With r2SCAN+rVV10, we obtain for Ni4TeS3 [Pm] a lattice parameter a of 6.260 Å, a b-axis length of 3.628 Å, a cell parameter along the c axis of 6.383 Å, a density of 5.577 g/cm3, an avg. NN distance r_NN of 2.200 Å and a β (conventional cell) of 109.6 deg.
With HISS, we obtain for InAl3N2As2 [P3m1] (under 5 GPa pressure) a computed band-gap energy of 0.0 eV.
With GGA-PBEsol, we obtain for Zr3Al3Si2C4 [P-3m1] a ΔH_f of -0.3 eV/atom.
Calculations on SrCd4Se2S3 [Immm] with r2SCAN+rVV10+SOC yield a m_e* of 0.36 m_0.
Calculations on ZnNi2In [P4/mmm] with HSEsol (remark: without LO-TO splitting) yield a highest phonon wavenumber at q = 0 (without LO–TO splitting) of 245 cm⁻¹.
Calculations on TiV3NiZn [I4/mmm] with r2SCAN meta-GGA yield a density of 6.749 g/cm3, an avg. NN distance r_NN of 2.562 Å, a lattice parameter a of 3.631 Å, a cell parameter along the c axis of 24.25 Å, a mean bond length at the Ti site for 12-fold coordination of 2.653 Å and a mean bond length at the V site for 12-fold coordination of 2.689 Å.
With r2SCAN meta-GGA, we obtain for SrCu2O2 [I41/amd] (under biaxial strain of +1% in the (001) plane) an out-of-plane strain ε_⊥ for the (001) orientation of -0.670 %.
With HSE12s, we obtain for Zr4RhGa [I422] a density of states within about 0.2 eV of the Fermi energy of 0.630 states/eV per atom.
Calculations on Ga4B3P7 [R3m] with r2SCAN meta-GGA yield a lowest ω_opt(Γ) (< 0 if imaginary) of 59.28 cm⁻¹, an average κ_L at 300 K of 32.99 W m-1 K-1, a lattice thermal conductivity κ_⊥ (normal to c) at 300 K of 35.18 W m-1 K-1, a c-axis component of the lattice thermal conductivity tensor at 300 K of 28.61 W m-1 K-1 and a κ_l,avg (300 K, no isotope scattering) of 35.08 W m-1 K-1.
Calculations on SnPbSi [P-3m1] (lattice parameters set to SnGeSi values) with r2SCAN meta-GGA yield a computed band-gap energy of 0.0 eV.
Calculations on LaFe2Si [C2/m] with DFT-LDA yield a density of states within about 0.4 eV of the Fermi energy of 0.848 states/eV per atom, a spin polarization ratio near the Fermi energy of -11.58 % and a largest atomic spin magnetic moment of 1.734 μB.
Calculations on Nb2Ta4Mo3 [P-3m1] with r2SCAN+SOC yield a ΔH_f of -0.1 eV/atom.
With MACE-MPA-0+D3(BJ) (machine-learned potential), we obtain for Sr2SnO4 [Cmce] (under biaxial strain of -1% in the (100) plane) (remark: without LO-TO splitting) a highest phonon wavenumber at q = 0 (without LO–TO splitting) of 747 cm⁻¹.
With HSE12, we obtain for Pt2Si [I4/mmm] an average volume per atom of 15 Å³ per atom. As measured, it has a volume of 15.49 Å³/atom (diffraction).
Calculations on LaZn3Ge [I4mm] with PET-OMat-S (machine-learned potential) yield a lowest ω_opt(Γ) (< 0 if imaginary) of 69.61 cm⁻¹.
With r2SCAN meta-GGA, we obtain for LaTaC2 [R-3m] a basal-plane resistivity scaling figure of merit (ρ_0λ) of 29.06 10⁻¹⁶ Ω m² and a ρλ along the c-axis of 21.41 10⁻¹⁶ Ω m².
Calculations on Li3AgCl4 [R3m] (-1% biaxial strain in the (0001) plane) with evGW@r2SCAN yield a computed smallest valence-to-conduction band gap at the same k-point of 5.984 eV.
Calculations on zinc blende MgSe (under 1.5 GPa pressure) with r2SCAN meta-GGA yield a Voigt–Reuss–Hill shear modulus of 17.55 GPa, a Hill Young's modulus E_H of 47.69 GPa, a single-crystal elastic constant C11 of 68.69 GPa, a single-crystal elastic constant C12 of 50.15 GPa and a single-crystal elastic constant C44 of 26.86 GPa.
Calculations on W5Mo3 [Im-3m] (lattice parameters set to Ta5Mo3 values) with GGA-PBEsol yield an electron-phonon resistivity at 300 K of 7 μΩ-cm.
With GGA-PBEsol, we obtain for Nb2Mo3N5 [P-6m2] a density of 8.850 g/cm3, an avg. NN distance r_NN of 2.178 Å, a lattice parameter a of 2.885 Å, a cell parameter along the c axis of 14.15 Å and an average Nb-site bond length (6 nearest neighbors) of 2.201 Å.
With GW (G0W0 from r2SCAN), we obtain for Li2SrS2 [P-3m1] (lattice parameters set to Li2SrSe2 values) a computed band-gap energy of 5.1 eV.
With r2SCAN meta-GGA, we obtain for CsGeSbI6 [P312] (under 2 GPa pressure) a computed band-gap energy of 2.3 eV.
Calculations on CsCl-type CsI [Pm-3m] (at 2 GPa) with r2SCAN meta-GGA yield a Voigt–Reuss–Hill shear modulus of 11.81 GPa, a Hill Young's modulus E_H of 30.00 GPa, a single-crystal elastic constant C11 of 34.96 GPa, a single-crystal elastic constant C12 of 15.18 GPa and a single-crystal elastic constant C44 of 13.29 GPa. In the lab, CsI (CsCl type, Pm-3m) at ambient pressure shows a shear modulus of 7.3 GPa and a C12 of 6.5 GPa. In the lab, CsI (Pm-3m) at ambient pressure shows a C11 of 24.6 GPa (300 K) and a C44 of 6.2 GPa (single crystal, 293 K, ultrasonic). In the lab, CsI (cubic, Pm-3m) at ambient pressure shows a Young's modulus of 18 GPa (polycrystal, 293 K).
Calculations on TiVTa2O8 [Imm2] with WC (remark: doubtful: it includes the strain energy of another functional's geometry) yield a ΔE_mix vs. I41md TiTaO4 and I41md VTaO4 of -13.22 meV atom⁻¹.
With r2SCAN meta-GGA, we obtain for ZrSnO4 [I-4m2] (under biaxial strain of +0.8% in the (001) plane) an E_strained − E_unstrained of 1.306 meV atom⁻¹ and a ⟨σ_∥⟩ (tension positive) of 2.031 GPa.
With optB88-vdW, we obtain for ZrTa3Ga2 [Fmm2] a density of states within about 0.2 eV of the Fermi energy of 0.506 states/eV per atom.
With HSE06 hybrid DFT, we obtain for CsScSe2 [R3m] a lattice parameter a of 4.038 Å, a cell parameter along the c axis of 24.90 Å, a density of 4.757 g/cm3 and an avg. NN distance r_NN of 2.946 Å.
Calculations on GaAlAsSb [P3m1] with GGA-PBEsol yield a single-crystal elastic constant C33 of 127.8 GPa, a single-crystal elastic constant C44 of 27.09 GPa, a Poisson's ratio from the Hill-averaged bulk and shear moduli of 0.263, a Vickers hardness predicted by an empirical model of 5.144 GPa, a polycrystalline longitudinal sound velocity of 4.731 km/s and a polycrystalline shear wave velocity of 2.681 km/s.
With r2SCAN meta-GGA, we obtain for AgBa2Br5 [C2/c] (remark: without LO-TO splitting) a highest phonon wavenumber at q = 0 (without LO–TO splitting) of 131 cm⁻¹.
With WC, we obtain for LiS2 [P21/c] an average volume per atom of 19 Å³ per atom.
With r2SCAN meta-GGA, we obtain for Ba3SrNb2O9 [P-3m1] (under biaxial strain of +2.4% in the (0001) plane) (remark: without LO-TO splitting) a highest phonon wavenumber at q = 0 (without LO–TO splitting) of 816 cm⁻¹.
With DFT-LDA, we obtain for Ca6Te2Se3 [C2/m] a Debye characteristic temperature from elastic data of 291.6 K.